Computed values

- C15 TiCr2, silver substitutional on titanium, 1 out of 8: r2SCAN density of states within about 0.4 eV of the Fermi energy 0.823 states/eV per atom
- B1 Ca3 Ir2 (100) surface [C2/c], 4.5 Å thin film: r2SCAN density of states within about 0.2 eV of the Fermi energy 0.431 states/eV per atom
- ordered Zn2MgIn0.5Ga0.5 [P-1]: HISS volume per atom 18.2 Å³ per atom
- LiFeAl2O6 [C2/m], (010) surface, 16.8 Å film: PBEsol (remark: not the ground state) highest spin moment of any atom 2.314 μ_B
- Ag1 Ca1 Ge2 [Pnma]: GAM density of states within about 0.4 eV of the Fermi energy 0.296 states/eV per atom
- F4 O1 V2 [C2/c]: HSE06 highest spin moment of any atom 1.963 μ_B
- Ba1 N2 Zr1 (100) surface [P4/nmm], 8.3 Å thin film: HSE06 theoretical VBM–CBM gap 2.13 eV [measured: bulk Ba1 N2 Zr1 (P4/nmm): band gap = 1.97 eV (polycrystal, optical absorption edge)]
- Ta2O5 [Cmmm], Se substituting for O (site 3 of 3), 1 in 30: PBEsol energy of substitution 4.68 eV
- Al1 Fe3 (100) surface [I4/mmm], 6.0 Å thin film: HSE06 theoretical VBM–CBM gap 0.00 eV [measured: bulk Al1 Fe3 (Fm-3m): band gap = 0 eV (metallic, no gap)]
- Cd2 Pb2 Se5 Sn1 (010) surface [R-3m], 8.4 Å thin film: PBEsol CBM depth below vacuum 3.86 eV
- Al2 Nb1 Rh1 (110) surface [P4/mmm], 4.1 Å thin film: PBEsol work function φ 4.34 eV
- Al2 Ga3 In2 Sb7 [Imm2], neutral antisite aluminum on the antimony sublattice (site 5 of 7), supercell size: 28 atoms: PBEsol theoretical energy of the lowest unoccupied state relative to the highest occupied state 0.000 eV
- Bi2 O6 Pb1 Sn1 [R-3], neutral antisite tin on the lead sublattice, supercell size: 40 atoms, reference: pure elements: r2SCAN E_f 0.60 eV
- Ca1 Ir1 La2 [R3m]: r2SCAN lattice parameter along the a axis 4.200 Å, unit-cell parameter c 29.80 Å
- PdCuZnAl [F-43m], (110) surface, 6.3 Å film: PBEsol (remark: doubtful: the k-mesh, or the interpolation on it, may be too coarse) density of states within about 0.2 eV of the Fermi energy 0.356 states/eV per atom
- Ge1 Ni1 Pd1 [P4/nmm], bismuth substitutional on nickel, 1 out of 8: r2SCAN lattice parameter along the a axis 3.731 Å, unit-cell parameter c 6.262 Å, average distance from the dopant site to its 8 nearest neighbors 2.763 Å, ΔV_atom/V_atom 7.663 %
- Na2RuF6 [P-31m], Rb substituting for Na, 1 in 6: r2SCAN lattice parameter along the a axis 5.561 Å, unit-cell parameter c 4.563 Å, average distance from the dopant site to its 6 nearest neighbors 2.684 Å, ΔV_atom/V_atom 3.896 %
- Se, (001) film, about 11 Å thick, with S for the outermost Se: rev-vdW-DF2 density of states within about 0.2 eV of the Fermi energy 0.305 states/eV per atom
- Co4 Ni1 Ru1 [Amm2]: LDA net magnetization 0.93 μ_B/atom
- Ag1 Sc6 Zr2 (10-10) surface [P-62m], 14.6 Å thin film: r2SCAN specific surface energy 1.56 J m⁻²
- Na1 Se1 [P6_3/mmc], antimony substitutional on selenium, 1 out of 16: r2SCAN+D4 net spin magnetic moment per cell 1 μ_B, highest spin moment of any atom 0.281 μ_B
- Cr1 Mn2 Ni5 [I4/mmm]: TM (remark: doubtful: it includes the strain energy of another functional's geometry) ΔH_f -0.10 eV per atom
- Ba1 Cu4 P2 [C2/m]: PBEsol ΔH_f -0.45 eV per atom
- Bi2 Sb4 Se1 Te8 [C2/m], two-dimensional structure, 1 monolayer: r2SCAN+D4 (remark: doubtful: it includes the strain energy of another functional's geometry) ΔH_f -0.15 eV per atom
- I3 In1 Sn1 [Cmcm], tellurium substitutional on iodine (site 2 of 2), 1 out of 18: PBEsol lattice parameter along the a axis 4.452 Å, lattice parameter b 14.73 Å, unit-cell parameter c 11.51 Å, average distance from the dopant site to its 4 nearest neighbors 3.094 Å, ΔV_atom/V_atom -1.299 %
- Hg1 S6 Zn5 [P3m1]: HSE06 theoretical largest energy gap near the Fermi level 1.982 eV, theoretical energy of the lowest unoccupied state relative to the highest occupied state 1.982 eV
- Ca6CuPtAu [P312]: PBEsol volume per atom 31.5 Å³ per atom
- Ag1 Ca1 S3 Y1 (100) surface [P2_1/m], 14.6 Å thin film: r2SCAN+SOC (remark: doubtful: it includes the strain energy of another functional's geometry) specific surface energy 0.91 J m⁻²
- Fe3 Mn1 Ni2 [P4mm], platinum substitutional on nickel (next to 6 Fe, 4 Mn and 4 Ni), 12.5% Pt doping: PBEsol lattice parameter along the a axis 2.830 Å, unit-cell parameter c 8.651 Å, average distance from the dopant site to its 14 nearest neighbors 2.676 Å, ΔV_atom/V_atom 1.947 %
- Cd2 S2 Se1 Sn1 (11-20) surface [P3m1], 4.0 Å thin film: HISS CBM depth below vacuum 3.11 eV
- Nb5Si3 [Fmmm], Pd substituting for Si (9-fold site), 1 in 12: r2SCAN (remark: doubtful) energy of substitution 1.97 eV
- pyrite-type PtN2, beryllium substitutional on platinum, 1 out of 8: SCAN+rVV10 (remark: doubtful: it includes the strain energy of another functional's geometry) energy of substitution 0.82 eV